DFT results

formula	space group	functional	result	experiment
hexagonal CoWN₂	P6₃mc	r²SCAN	density 10.86 g/cm³; energy above competing phases 106 meV/atom; cohesive energy 5.82 eV/atom; states at Fermi level 0.15 per eV per atom	-
orthorhombic NaBiO₂	Fdd2	r²SCAN+rVV10	volume 15.0 Å³/atom	NaBiO2 (C2/c): volume 15.60 Å³/atom (diffraction)
TaP	I41md	r²SCAN	formation energy -1.03 eV/atom	-
K2NiF4-type Rb₂ZnF₄	-	HSEsol	net magnetic moment 0.00 μB/atom	-
hexagonal LiSrBi	P6₃/mmc	HSE06	volume 29.4 Å³/atom	-
orthorhombic LiOsO₂F₂	Pnc2	r²SCAN	volume 10.6 Å³/atom	-
TaWTe	P4/nmm	GGA-PBE	formation energy -0.04 eV/atom	-
orthorhombic Y₂CuSi₃	Pmm2	r²SCAN	bulk modulus 104 GPa	-